| formula | space group | system | theory | remark | result | experimental value |
|---|---|---|---|---|---|---|
| Mo6PbS8 | R-3 | +1.5% biaxial strain in the (0001) plane | PBEsol | - | unit-cell edge length a 9.223 Å; lattice parameter c 11.37 Å; density ρ 6.182 g/cm3; avg. NN distance r<sub>NN</sub> 2.424 Å; min. Mo–1NN distance 2.374 Å; longest Mo bond length in the first coordination shell 2.734 Å | unstrained Mo6PbS8 (R-3): a = 9.198, c = 11.442 Å (diffraction); unstrained Mo6PbS8 (Chevrel, R-3): density 6.18 g/cm³ |
| trigonal HgCdSeTe | P3m1, trigonal | - | LDA | without LO-TO splitting | top zone-centre optical mode 181 cm-1 | - |
| LaYO3 | P3m1 | +3% biaxial strain in the (10-10) plane | r2SCAN | - | theoretical smallest valence-to-conduction band gap at the same k-point 4.869 eV | - |
| Ti<sub>2</sub>ZrSe<sub>6</sub> | - | sheet | PBEsol | - | E<sub>vac</sub> − E<sub>F</sub> 5.36 eV | - |